Compound	Space group	Functional	Volume [Å³/atom]	experiment
calcium telluride (CaTe)	P6₃/mmc	r²SCAN+rVV10	32	CaTe (Fm-3m): volume = 31.93 Å³/atom (diffraction)
cubic perovskite cesium calcium fluoride	Pm3̄m	r²SCAN	18	-
strontium diazenide (SrN₂)	I4/mmm	BEEF-vdW	16	-
hexagonal yttrium oxysulfide	-	r²SCAN	16	-